Computed values

Crystal; Space group; Case; expt.; Functional; Remark; Result
cubic Mn3GaN; Pm-3m; -; ordered moment = 2.34 μB (cubic, for Mn, 4.2 K); DFT-r2SCAN; -; "near-Fermi-level density of states (DOS, window half-width ≈ 0.2 eV) 0.558 states/eV per atom; near-EF spin polarization -25.80 %; maximum local spin moment 3.572 Bohr magnetons"
tetragonal La3FeAl2O9; P4/mmm; -; -; DFT-PBE; -; atomic volume 11.2 A^3/atom
trigonal Pb2Sb2O5; P-3m1; -; -; rVV10; -; ΔEf -1.05 eV/atom
orthorhombic PdPtSi2; Pmc21; -; -; DFT-PBE; -; "theoretical density 9.758 g cm⁻³; average nearest-neighbor distance ⟨dNN⟩ 2.446 Å; lattice parameter a 3.557 Å; unit-cell parameter b 6.080 Å; lattice parameter c 5.628 Å; Pt-site bond length averaged over the 10 nearest neighbours 2.689 Å"
orthorhombic Zr2CN; Fmmm; -; -; DFT (LDA); doubtful: it includes the strain energy of another functional's geometry; configurational energy (Pmmn ordering taken as zero) -0.697 meV atom⁻¹
orthorhombic Ag3Zn3Ge2; Pmm2; +2.4% equibiaxial strain in (001); -; r²SCAN+D3(BJ)-ATM; -; atomic volume 16.5 A^3/atom
orthorhombic Ca2InSb; Amm2; -; -; DFT (LDA); -; lowest zone-center optical phonon frequency (negative if imaginary) 45.06 cm-1
orthorhombic Ti2TaVSi4; Pmmm; -; -; DFT-PBE; -; calculated energy gap 0.00 eV
orthorhombic ScB7N8; Cmm2; -; -; optB88-vdW; -; calculated lowest direct bandgap 2.352 eV
rhombohedral LiNbS3; R-3c; -; -; DFT-PBE; -; calculated energy gap 0.00 eV
zinc-blende InP; F-43m; +2% biaxial strain parallel to (001), zero out-of-plane strain; -; Vashishta (force field); -; "strain energy per atom 9.461 meV atom⁻¹; average of the two in-plane principal stresses (tension taken as positive) 2.851 GPa"
monoclinic WMo3O12; Pm; +0.75% [100] uniaxial strain; -; rVV10; -; electron effective mass 1.03 m_e
hexagonal Fe6SnAs; P-6m2; -3% equibiaxial strain in (0001); -; CHGNet 0.3.0 (machine-learned potential); -; "strain energy per atom 10.80 meV atom⁻¹; average of the two in-plane principal stresses (tension taken as positive) -4.833 GPa"
orthorhombic HfSi2O6; C222; -; -; DFT-r2SCAN; -; atomic volume 16.8 A^3/atom
BiCl3; -; sheet; -; WC; -; calculated lowest direct bandgap 3.375 eV
monoclinic SnGe6Si3; Cm; +2.4% strain along the [100] axis, no transverse cell relaxation; -; MACE-MPA-0 (machine-learned potential); -; "strain energy per atom 5.265 meV atom⁻¹; uniaxial stress (tension positive) 2.911 GPa"
monoclinic TiPtSi2; P21/m; +0.75% equibiaxial strain in (001); -; DFT-PBEsol; -; atomic volume 15.4 A^3/atom
tetragonal CsCuVN2; P-4m2; -; -; DFT (LDA); doubtful; maximum local spin moment 0.001 Bohr magnetons
hexagonal CoCu; P-6m2; in the unit cell of CoPd; -; DFT-PBEsol; -; "near-Fermi-level density of states (DOS, window half-width ≈ 0.2 eV) 1.131 states/eV per atom; mean Fermi speed 2.873 10⁵ m/s; near-EF spin polarization -68.34 %; maximum local spin moment 1.737 Bohr magnetons"
cubic ZrO2; Fm-3m; -; volume = 11.34 Å³/atom (diffraction); DFT-PBEsol; -; atomic volume 10.8 A^3/atom
face-centered cubic Pt; -; -; shear modulus = 60.4 GPa (polycrystal), Young's modulus = 168 GPa (isotropic), C11 = 346.7 GPa (single crystal, 300 K), C12 = 254 GPa (extrapolated to 0 K); DFT (LDA); -; "near-Fermi-level density of states (DOS, window half-width ≈ 0.2 eV) 1.735 states/eV per atom; mean Fermi speed 4.513 10⁵ m/s; shear modulus (VRH average) 75.64 GPa; Young's modulus (Voigt–Reuss–Hill average) 209.9 GPa; C11 387.8 GPa; C12 273.1 GPa"
spinel CdGa2O4; Fd-3m; -; formation enthalpy = -1356 kJ/mol (298 K, Kubaschewski's thermochemical tables); PBE+D3(BJ); doubtful: it includes the strain energy of another functional's geometry; ΔEf -1.70 eV/atom
monoclinic Ga3PNSb; Cm; -; -; DFT-PBEsol; -; ΔEf -0.16 eV/atom
tetragonal CaSrTi2O6; P4/mmm; 3 GPa; -; DFT-r2SCAN; -; calculated lowest direct bandgap 2.602 eV